Calculated properties

compound  space group  system  functional  remark  result  experimental value
ordered Sc0.75Al0.25N  Pm-3m, cubic  at 10 GPa  MACE-MPA-0 (machine-learned potential)  -  volume per atom 10.4 A^3/atom  -
Ca2RuNiGe2  P-4m2, tetragonal  -  PET-OMat-S (machine-learned potential)  -  bulk elastic modulus 61 GPa  -
WMoGe2Si2  Cm  -  SevenNet-0 (machine-learned potential)  -  formation energy from the elements -0.31 eV/atom  -
rhombohedral BiAlO3  R3c, rhombohedral  +4.5% shear strain between [1-100] and [11-20]  r2SCAN meta-GGA  without LO-TO splitting  highest Γ-point phonon frequency 743 cm⁻¹  -
NiCu2Al  I4/mmm, tetragonal  -  DFT-LDA  -  calculated energy band gap 0.00 eV  -
Mg2CdZnSe2S2  C2, monoclinic  -  r2SCAN meta-GGA  -  electron effective mass 0.20 m0  -
chalcopyrite CuBSe2  -  -4.5% biaxial strain in the (100) plane, other dimensions held  HSE06 hybrid DFT  -  calculated energy band gap 2.00 eV  -
GdIr2Si2  I4/mmm, tetragonal  +2% biaxial strain in the (001) plane, other dimensions held  HSEsol  -  magnetic moment 0.00 Bohr magnetons per atom  -
Ga2AlPAs2  P3m1, trigonal  -  r2SCAN meta-GGA  without LO-TO splitting  highest Γ-point phonon frequency 416 cm⁻¹  -
vacancy-ordered double perovskite rubidium hexachlorostannate  -  -  DFT-LDA  without LO-TO splitting  highest Γ-point phonon frequency 316 cm⁻¹  highest zone-centre phonon 318.2 cm⁻¹ (single crystal, 295 K, Raman)
CrCoPd2  P4/mmm, tetragonal  -  DFT (PBEsol)  doubtful  magnetic moment 0.31 Bohr magnetons per atom  -
VAu2  I4/mmm  -  r2SCAN meta-GGA  not the ground state  volume per atom 16.7 A^3/atom  VAu2 (Cmcm): volume 15.93 Å³/atom (diffraction)
CaNiMnGe2  I-4m2  -  DFT (PBEsol)  -  transverse wave speed c_T in a polycrystalline solid 2.740 km s⁻¹; Debye characteristic temperature from elastic data 356.9 K  -
Y3Sc2Ga2N7  I4/mmm, tetragonal  -  DFT (PBEsol)  -  lowest zone-centre optic mode frequency (negative when imaginary) -228.0 cm⁻¹  -
ordered SiSe1.5S0.5  C2, monoclinic  -  DFT (PBEsol)  -  bulk elastic modulus 24 GPa  -
Ba2Ag2AsP  P-6m2  -  B3LYP  -  calculated min. direct gap 0.958 eV  -